DFT results

Sb2SSeI2 [P2_1/m, No. 11], substitutional Te on the I site (TeI) (site 1 of 2), dopant: Te, 12.5% by PBE+D3(BJ) → lattice parameter a 8.560 Å, b 4.081 Å, lattice constant c 10.13 Å, ⟨dNN⟩ (dopant site, 2-fold coordination) 3.022 Å, relative variation of the volume per atom -0.931 %
1T-Nb2CS2 [P-3m1] by PBE+D3(BJ) → lattice parameter a 3.245 Å, lattice constant c 8.443 Å, ρ 5.648 g/cm3, average nearest-neighbor distance ⟨dNN⟩ 2.326 Å, average interlayer spacing 8.443 Å; vs experimental value: a = 3.269, c = 8.547 Å (diffraction)
Cu2TlTe2 [I4/mmm] by GGA-PBE → lattice parameter a 4.027 Å, lattice constant c 15.68 Å; vs experimental value: c = 15.21 Å (single crystal, single-crystal X-ray diffraction)
Ga2AlP3 [P3m1, No. 156], substitutional Ge on the Ga site (GeGa) (site 1 of 2), 1/8 substitution by GGA-PBEsol → lattice parameter a 3.863 Å, lattice constant c 9.412 Å, ⟨dNN⟩ (dopant site, 4-fold coordination) 2.395 Å, relative variation of the volume per atom 0.259 %
Pb2SnHfO6 [P4mm, No. 99] by GGA-PBEsol → lattice parameter a 5.781 Å, lattice constant c 4.161 Å, ρ 9.644 g/cm3, average nearest-neighbor distance ⟨dNN⟩ 2.136 Å, average distance from Pb to its 8 nearest neighbors 2.746 Å
ZnSiO3 [R32], Al substituting for Si, 12.5% Al by GGA-PBEsol → lattice parameter a 4.921 Å, lattice constant c 12.87 Å, ⟨dNN⟩ (dopant site, 6-fold coordination) 1.925 Å, relative variation of the volume per atom 0.644 %
Y2TaNbO8 [P2, No. 3] by r²SCAN → lattice parameter a 5.116 Å, b 5.447 Å, lattice constant c 5.311 Å, β angle of the conventional unit cell 96.15 deg
NbPO5 [P4/nmm, No. 129] by GGA-PBE → lattice parameter a 6.481 Å, lattice constant c 4.192 Å
AlCu [P6_3/mmc, No. 194], substitutional Pd on the Cu site (PdCu), 1/18 substitution by GGA-PBEsol → lattice parameter a 2.757 Å, lattice constant c 8.084 Å, ⟨dNN⟩ (dopant site, 12-fold coordination) 2.692 Å, relative variation of the volume per atom 0.443 %
Rh2As [Fm-3m, No. 225], substitutional Sn on the As site (SnAs), 1/8 substitution by r²SCAN → lattice parameter a 5.739 Å, ⟨dNN⟩ (dopant site, 8-fold coordination) 2.592 Å, relative variation of the volume per atom 2.284 %
MoWS2Se2 [P3m1, No. 156], substitutional Te on the Se site (TeSe) (next to 3 Mo), 1/8 substitution by PBE+D3(BJ) → lattice parameter a 3.226 Å, lattice constant c 12.56 Å, ⟨dNN⟩ (dopant site, 3-fold coordination) 2.694 Å, relative variation of the volume per atom 1.603 %
Ag2In5 [C2/m, No. 12] by r²SCAN → lattice parameter a 10.19 Å, b 4.430 Å, lattice constant c 7.196 Å
In3GaN4 [Pm, No. 6], substitutional Mg on the Ga site (MgGa), 1/4 substitution by LDA → lattice parameter a 5.562 Å, b 3.420 Å, lattice constant c 5.945 Å, ⟨dNN⟩ (dopant site, 4-fold coordination) 2.093 Å, relative variation of the volume per atom 0.776 %
ilmenite MgSnO3, substitutional Cu on the Mg site (CuMg), 1/8 substitution by r²SCAN → lattice parameter a 5.267 Å, lattice constant c 14.10 Å, ⟨dNN⟩ (dopant site, 6-fold coordination) 2.138 Å, relative variation of the volume per atom 0.027 %
LaAl2Ge2 [P-3m1], Si substituting for Ge, 1 in 12 by GGA-PBE → lattice parameter a 4.325 Å, lattice constant c 7.018 Å, ⟨dNN⟩ (dopant site, 4-fold coordination) 2.538 Å, relative variation of the volume per atom -0.446 %
SnSSe [P-3m1, No. 164], substitutional I on the Se site (ISe), 1/8 substitution by PBE+D3(BJ) → lattice parameter a 3.774 Å, lattice constant c 12.07 Å, ⟨dNN⟩ (dopant site, 3-fold coordination) 3.039 Å, relative variation of the volume per atom 3.370 %
Cd2ZnS3 [P3m1], Mn substituting for Zn, 1 in 4 by GGA-PBE → lattice parameter a 4.074 Å, lattice constant c 10.03 Å, ⟨dNN⟩ (dopant site, 4-fold coordination) 2.454 Å, relative variation of the volume per atom 0.504 %
B2 ZrRu [Pm-3m, No. 221], substitutional Mn on the Zr site (MnZr), 1/16 substitution by GGA-PBE → lattice parameter a 3.258 Å, ⟨dNN⟩ (dopant site, 8-fold coordination) 2.840 Å, relative variation of the volume per atom -1.092 %
Al3In [I4/mmm, No. 139], substitutional Ge on the In site (GeIn), 1/9 substitution by GGA-PBEsol → lattice parameter a 4.235 Å, lattice constant c 8.200 Å, ⟨dNN⟩ (dopant site, 12-fold coordination) 2.901 Å, relative variation of the volume per atom -1.187 %
Ga5AlAs3Sb3 [R3, No. 146], substitutional Pb on the Ga site (PbGa) (site 3 of 3), 1/10 substitution by GGA-PBEsol → lattice parameter a 7.273 Å, lattice constant c 20.82 Å, ⟨dNN⟩ (dopant site, 4-fold coordination) 2.841 Å, relative variation of the volume per atom 3.037 %
ZrMn2 Laves phase by GGA-PBEsol → lattice parameter a 4.857 Å, lattice constant c 8.096 Å, ρ 8.075 g/cm3, average nearest-neighbor distance ⟨dNN⟩ 2.556 Å, average distance from Mn to its 6 nearest neighbors 2.453 Å; vs experimental value: a = 5.035 Å
MnHfO3 [R3c, No. 161], substitutional Cu on the Mn site (CuMn), 1/8 substitution by GGA-PBE → lattice parameter a 5.358 Å, lattice constant c 14.53 Å, ⟨dNN⟩ (dopant site, 6-fold coordination) 2.505 Å, relative variation of the volume per atom -0.538 %
W4SeTe7 [Pm, No. 6], substitutional Fe on the W site (FeW) (site 1 of 4), 1/8 substitution by rev-vdW-DF2 → lattice parameter a 6.068 Å, b 3.526 Å, lattice constant c 13.94 Å, ⟨dNN⟩ (dopant site, 6-fold coordination) 2.612 Å, relative variation of the volume per atom -0.065 %
zinc blende GaAs [F-43m, No. 216], substitutional S on the As site (SAs), 1/16 substitution by GGA-PBE → lattice parameter a 5.759 Å, ⟨dNN⟩ (dopant site, 4-fold coordination) 2.512 Å, relative variation of the volume per atom 0.648 %